Formula  Symmetry  Case  Method  Remark  Result  observed
Td-WTe2  -  two-dimensional (2D) nanosheet, 2 layers  optB86b-vdW  -  electronic density of states near the Fermi level (within about 0.2 eV) 0.191 states/eV per atom  -
Hf2ReS3Se3  -  sheet  DFT-PBEsol  -  mean nearest-neighbour distance 2.459 Å; geometric thickness (center to center of the outermost atoms) 3.229 Å; cell length a 5.891 Å; mean nearest-neighbour (NN) distance of hafnium for a coordination number of 6 2.594 Å; mean nearest-neighbour (NN) distance of rhenium for a coordination number of 6 2.454 Å  -
Ge3Si  R-3m  (10-11)-oriented surface, 3.4 Å film, hydrogen-capped  DFT (LDA)  -  electron affinity χ 3.30 eV  -
WSiGe  Cmmm  (010)-oriented surface, 4.0 Å film  DFT-PBE  -  electronic density of states near the Fermi level (within about 0.2 eV) 0.964 states/eV per atom  -
MoSiAs  P4/nmm  aluminum atom occupying a silicon lattice site, 1 in 8  PW91  doubtful: it includes the strain energy of another functional's geometry  ΔE_sub -0.27 eV  -
ThOSe  P4/nmm  -  SevenNet-0 (machine-learned potential)  -  V/N 19.4 Å3/atom  volume 18.88 Å³/atom (100 K, diffraction)
SbAsN2  -  two-dimensional (2D) nanosheet  DFT (LDA)  doubtful: it relaxed to a cell whose proportions differ from the given one's by over 8%  alloy formation energy referenced to the corresponding AsN and SbN sheets -11.39 meV/atom  -
Ge2Si5  R3m  neutral silicon monovacancy (site 4 of 10), 42-atom cell  DFT-PBEsol  -  calculated gap between the highest occupied and lowest unoccupied levels 0.000 eV  -
epsilon-FeSi  P2_13  (001)-oriented surface, 4.5 Å film  DFT-PBE  doubtful: the gap is so narrow that the bands may be crossed or inverted  calculated energy gap 0.09 eV  bulk FeSi (B20 cubic chiral, P213): band gap 0.06 eV (single crystal, electrical resistivity)
InGa2As3  Imm2  (100)-oriented surface, 8.2 Å film  DFT-PBEsol  -  surface energy 0.61 J/m2  -
Si7C4Ge3  Imm2  -  rSCAN  -  electronic density of states near the Fermi level (within about 0.4 eV) 0.102 states/eV per atom  -
Al2BAs3  P3m1  (11-20)-oriented surface, 7.7 Å film  DFT-PBE  -  mean nearest-neighbour distance 2.260 Å; vertical distance between the film's topmost and bottommost nuclei 6.678 Å; separation of the closest pair of atoms 2.057 Å  -
β-CsCrCl3  -  (100)-oriented surface, 18.6 Å film  DFT (r2SCAN)  not the ground state  surface energy 0.14 J/m2  -
AlIn2Ga5As8  I-4m2  -  DFT-PBEsol  doubtful: the gap is so narrow that the bands may be inverted  electron effective mass 0.02 m₀  -
diaboleite (H4Pb2CuO4Cl2)  -  neutral lead monovacancy, 26-atom cell  DFT-PBEsol  -  average displacement of first-nearest-neighbor atoms away from the defect site 0.111 Å; maximum change in position of a host atom 0.264 Å  -
GaAlAs2  Cm  -  DFT (r2SCAN)  -  E_form -0.54 eV atom⁻¹  -